Computed values

r²SCAN+rVV10 predicts that La2NiSnO6 [P21/c] (spins alternating (001) planes) has an average volume per atom of 12.8 Å³ per atom.

MACE-MPA-0 (machine-learned potential) gives rhombohedral YGa3B3 [R3m] an average volume per atom of 17.0 Å³ per atom.

DFT-PBE gives orthorhombic TiTaO4 [Cmmm] an average volume per atom of 11.4 Å³ per atom.

DFT-r2SCAN predicts that monoclinic ordered NbAs0.5P0.5 [Cm] has an average volume per atom of 16.7 Å³ per atom.

WC gives orthorhombic NiCuSn2 [Pnnm] an average volume per atom of 17.5 Å³ per atom.

rev-vdW-DF2 predicts that PtPdSe3S [P21] (+3% uniaxial strain along [010]) has an average volume per atom of 21.8 Å³ per atom.

In the lab, unstrained ZnS (10-layer polytype, P63mc) shows a volume of 19.76 Å³/atom (diffraction). DFT-PBE predicts that 10H-ZnS [P63mc] (-2.4% uniaxial strain along [0001]) has an average volume per atom of 19.9 Å³ per atom.

In the lab, unstrained VAsO5 (P21/c) shows a volume of 11.92 Å³/atom (298 K, diffraction). PBE+D3(BJ) predicts that VAsO5 [Pmn21] (-2.25% biaxial strain in the (001) plane) has an average volume per atom of 12.8 Å³ per atom.

SevenNet-l3i5 (machine-learned potential) gives rhombohedral Co2Cu3 [R-3m] an average volume per atom of 11.5 Å³ per atom.

DFT-PBEsol predicts that tetragonal TaVSe5 [I4mm] has an average volume per atom of 36.2 Å³ per atom.

When unstrained SnTe (Fm-3m) is measured, the volume is 31.45 Å³/atom (diffraction). DFT (LDA) gives cubic SnTe (+0.8% strain applied along the [110] axis) an average volume per atom of 30.9 Å³ per atom.

PET-OMAD-S (machine-learned potential) gives monoclinic CoNiB2 [P2_1/m] (-0.8% strain applied along the [001] axis) an average volume per atom of 7.7 Å³ per atom.

In the lab, unstrained Sc2O2S (P63/mmc) shows a volume of 13.43 Å³/atom (diffraction). DFT-PBEsol gives hexagonal Sc2O2S [P6_3/mmc] (+1.5% strain applied along the [1-100] axis) an average volume per atom of 13.4 Å³ per atom.

PET-OMat-S (machine-learned potential) predicts that hexagonal Mn3Fe3Si2 [P-6m2] has an average volume per atom of 11.3 Å³ per atom.

GFN1-xTB (tight binding) predicts that Ga3AlP2As2 [Pm] has an average volume per atom of 22.7 Å³ per atom.

DFT-PBE gives orthorhombic LaOH [Fddd] (under an applied pressure of 9 GPa) an average volume per atom of 16.0 Å³ per atom.

MACE-MPA-0 (machine-learned potential) predicts that VFeNiSi [I-4m2] (at 16 GPa) (remark: doubtful) has an average volume per atom of 10.6 Å³ per atom.

PET-OMat-S (machine-learned potential) predicts that trigonal RuCoNiAl6 [P-3m1] has an average volume per atom of 15.7 Å³ per atom.

DFT (LDA) gives rhombohedral ZrTa3AlC5 [R3m] (-2.25% strain applied along the [0001] axis) an average volume per atom of 10.8 Å³ per atom.

MACE-MPA-0 (machine-learned potential) gives rhombohedral Pb5C4Ge [R3m] (under an applied pressure of 1.5 GPa) an average volume per atom of 20.6 Å³ per atom.

DFT-PBE predicts that cubic RuSi [Fm-3m] (under an applied pressure of 4.5 GPa) has an average volume per atom of 14.2 Å³ per atom.

DFT-PBEsol gives Sc2InAlN4 [C2/m] (+0.8% uniaxial strain along [100]) an average volume per atom of 11.0 Å³ per atom.

DFT-r2SCAN predicts that rhombohedral Nb5C2Ge2Sn [R3m] has an average volume per atom of 18.0 Å³ per atom.

When unstrained VC (Fm-3m) is measured, the volume is 9.14 Å³/atom (diffraction). SCAN gives rock-salt VC [Fm-3m] ((001) biaxial strain, ε = -2%) an average volume per atom of 8.6 Å³ per atom.

PET-MAD-S 1.6 (machine-learned potential) predicts that orthorhombic ScGaO3 [Pnma] (+0.75% strain applied along the [001] axis) has an average volume per atom of 10.1 Å³ per atom.

In the lab, AlN (P63mc) shows a volume of 10.43 Å³/atom (diffraction). rev-vdW-DF2 predicts that cubic AlN [F-43m] has an average volume per atom of 10.6 Å³ per atom.

MACE-MPA-0 (machine-learned potential) gives hexagonal ordered Si0.5Ge0.5 [P-6m2] ((10-10) biaxial strain, ε = -0.5%) an average volume per atom of 21.7 Å³ per atom.

DFT-PBE gives cubic BaSrTi2O6 [Fm-3m] ((111) biaxial strain, ε = +2%) an average volume per atom of 13.1 Å³ per atom.

DFT-PBEsol gives tetragonal Sr2RuNbO6 [P4/mmm] an average volume per atom of 12.5 Å³ per atom.

SevenNet-0 (machine-learned potential) gives beta-NaFeO2-type MgSiN2 an average volume per atom of 10.8 Å³ per atom.

When Rb2NiF6 (Fm-3m) is measured, the volume is 16.83 Å³/atom (diffraction). DFT-PBEsol gives cubic Rb2NiF6 [Fm-3m] an average volume per atom of 16.2 Å³ per atom.

GFN1-xTB (tight binding) predicts that Ag5FCl4 [I4/mmm] has an average volume per atom of 21.9 Å³ per atom.